Computed values

ordered In0.5Ga0.5N (P3m1, #156) by HSEsol => calculated Eg 1.39 eV; vs measured: In0.5Ga0.5N (alloy, wurtzite, P63mc): band gap = 1.75 eV (film, 295 K, optical absorption)